Simulation summary

crystal & symmetry & case & theory & bulk elastic modulus [GPa] & experiment \\
\hline
ordered Ga₀.₅Al₀.₅N & R3m, rhombohedral & uniaxial strain ∥ [11̄00]: -0.5% & PBEsol & 197 & - \\
mercury telluride (HgTe) & F4̄3m, cubic & under an applied pressure of 6 GPa & PBEsol & 71 & HgTe (zincblende, F-43m) at ambient pressure: bulk modulus = 42.3 GPa \\
ordered Mg₀.₅Cd₀.₅Ag & Fm3̄m, cubic & - & PBEsol & 86 & - \\
rhombohedral perovskite NbKO₃ & - & - & PBEsol & 134 & NbKO3 (perovskite, Amm2): bulk modulus = 138 GPa \\
zinc blende ZnSe & F4̄3m, cubic & -2% (111) biaxial strain & PBEsol & 74 & unstrained ZnSe (F-43m): bulk modulus = 61.8 GPa \\
defect chalcopyrite Ga₂CdSe₄ & I4̄, tetragonal & - & PBEsol & 36 & bulk modulus = 41.5 GPa (experimental value quoted from Grzechnik et al.) \\
CsCl-type CsBr & Pm-3m & - & PBEsol & 16 & bulk modulus = 15.5 GPa (CsCl type, mean cation polyhedral modulus, equals crystal's by symmetry) \\
ordered Mg₂Sn₀.₇₅Ge₀.₂₅ & Pm3̄m, cubic & - & PET-OMAD-S (machine-learned potential) & 40 & - \\
AlGa₂NP₂ & Imm2, orthorhombic & - & SevenNet-l3i5 (machine-learned potential) & 87 & - \\
hafnium tin sulfide (HfSnS₄) & I4̄, tetragonal & - & PBEsol & 11 & - \\
Na₈SO₃ & Pm3̄m, cubic & - & PBE & 39 & - \\
scandium indium aluminum nitride (ScInAlN₃) & P3m1, trigonal & - & PBEsol & 213 & - \\
intermetallic Ru₂CuAl & I4̄m2, tetragonal & - & SevenNet-l3i5 (machine-learned potential) & 207 & - \\
chalcopyrite AlCuS₂ & - & - & PBEsol & 91 & bulk modulus = 94 GPa (chalcopyrite) \\
CaCS₃ & R3̄c, rhombohedral & - & PBEsol & 39 & - \\
padmaite (BiPdSe) & - & - & PET-OMAD-S (machine-learned potential) & 89 & - \\
MoRu2Al & Fm-3m & - & PBEsol & 266 & - \\
BaScGeH & P-6m2 & - & PBEsol & 50 & - \\
galena (PbS) & Fm-3m & started as rocksalt & PBEsol & 60 & bulk modulus = 62 GPa (298 K, adiabatic) \\
hafnium tantalum carbide (HfTaC) & R3m, rhombohedral & - & PET-OMAD-S (machine-learned potential) & 167 & - \\
intermetallic Pd₂AuAgSn & P3m1, trigonal & - & PBEsol & 127 & - \\
2H-CuInO2 & P63/mmc & - & PET-OMAD-S (machine-learned potential) & 132 & - \\
NbZn2 & Fd-3m & - & r²SCAN & 156 & - \\
intermetallic NbIrCo₂ & P4/mmm, tetragonal & - & PBEsol & 289 & - \\
CdZnS2 & P3m1 & - & PBEsol & 67 & - \\
Hg4TeSe3 & P-43m & - & Stillinger-Weber (force field) & 49 & - \\
B2 AuMg & - & - & optB88-vdW & 86 & - \\
zirconium tantalum carbide (ZrTa₂C₃) & Immm, orthorhombic & - & PET-OMAD-S (machine-learned potential) & 277 & - \\
CaB2SnO6 & R-3 & - & PET-OMAD-S (machine-learned potential) & 121 & - \\
zircon-type HfSiO₄ & - & - & PBEsol & 231 & - \\
hexagonal TiB₂ & - & - & PBEsol & 266 & bulk modulus = 237 GPa \\
cubic SnBaO₃ & - & under an applied pressure of 20 GPa & PBEsol & 244 & SnBaO3 (cubic, Pm-3m) at ambient pressure: bulk modulus = 145.87 GPa (ceramic, 298 K, about 95% dense, derived from measured E and G) \\